Calculated properties

MgHf₃C in Pm-3m was studied in DFT-LDA, where its lowest optical phonon at the zone centre (negative if imaginary) equals 129.6 cm⁻¹. Within PET-OMat-S (machine-learned potential), CdSiPBi in I2₁2₁2₁ (uniaxial [010] strain of +2.4%) is found to have a lowest optical phonon at the zone centre (negative if imaginary) of 33.54 cm⁻¹. Within r2SCAN meta-GGA, Hg5SSe3Te in R3m is found to have a lowest optical phonon at the zone centre (negative if imaginary) of 14.23 cm⁻¹. Within MACE-MPA-0 (machine-learned potential), PbSc2RuO6 in R3 is found to have a lowest optical phonon at the zone centre (negative if imaginary) of 64.37 cm⁻¹. Within PET-MAD-S 1.6 (machine-learned potential), Ba6Sr2MgCa3 in Imm2 (-0.75% uniaxial strain along [100]) is found to have a lowest optical phonon at the zone centre (negative if imaginary) of 26.75 cm⁻¹. In₃Ga₃SSe₅ in Cm (+1.5% biaxial strain parallel to (001), zero out-of-plane strain) was studied in SevenNet-0+D3(BJ) (machine-learned potential), where its lowest optical phonon at the zone centre (negative if imaginary) equals 34.24 cm⁻¹. TiRu₂RhAl₂ in Cmmm was studied in GGA-PBEsol, where its lowest optical phonon at the zone centre (negative if imaginary) equals 135.0 cm⁻¹. Within SevenNet-l3i5 (machine-learned potential), Al₇P₆Sb in R3m is found to have a lowest optical phonon at the zone centre (negative if imaginary) of 42.66 cm⁻¹. Within GGA-PBEsol, In₆As₅N in P31m ((10-10) plane strained biaxially by -1%) is found to have a lowest optical phonon at the zone centre (negative if imaginary) of 40.01 cm⁻¹. Within GGA-PBEsol, Au₄Si in I-42m is found to have a lowest optical phonon at the zone centre (negative if imaginary) of 37.19 cm⁻¹. gamma-trisilicon tetranitride in Fd-3m (uniaxial [111] strain of +4.5%) was studied in GGA-PBEsol, where its lowest optical phonon at the zone centre (negative if imaginary) equals 288.5 cm⁻¹, its mean lattice thermal conductivity at 300 K equals 74.75 W/(m K), its lattice thermal conductivity across the c axis at 300 K equals 77.81 W/(m K), its lattice thermal conductivity along the c axis at 300 K equals 68.63 W/(m K) and its mean lattice thermal conductivity at 300 K with a single isotope of each element equals 76.30 W/(m K). Experimentally, unstrained Si3N4 (P63/m) has a thermal conductivity of 20 W/(m K) (ceramic, 298 K, hot-pressed 1900 °C, 4 wt% Y2O3 additive) and a thermal conductivity of 69 W/(m K) (in the basal plane, 300 K). Experimentally, unstrained Si3N4 (β, P63/m) has a thermal conductivity of 180 W/(m K) (along c, individual grain in sintered ceramic, thermoreflectance microscopy). CaTlSbBr₂F₄ in C2 was studied in PET-MAD-S 1.6 (machine-learned potential), where its lowest optical phonon at the zone centre (negative if imaginary) equals -70.96 cm⁻¹.